Simulation summary

According to LDA, ScBi₂FeO₆ in R3 (+2% biaxial strain in the (0001) plane) (remark: not the ground state) has a magnetic moment of 0.50 μB/atom. At the PBE level, NiAs-type aluminum arsenide (remark: doubtful: it includes the strain energy of another functional's geometry) shows a total energy per atom referenced to the zinc-blende (B3) structure of 244.8 meV atom⁻¹. At the PW91 level, Mo₆CoIr in Pm3̄ (+1.5% biaxial strain in the (111) plane) shows a calculated band gap of 0.00 eV. According to PBEsol, L12 TaCo₃ has a density ρ of 12.85 g/cm^3, a mean NN distance of 2.538 Å, a unit-cell parameter a of 3.589 Å and an average distance from the Ta site to its 12 nearest neighbors of 2.538 Å. In the lab, it shows a density of 12.25 g/cm³ (α, Cu3Au type, X-ray density, metastable phase, X-ray diffraction) and a = 3.647 Å (295 K).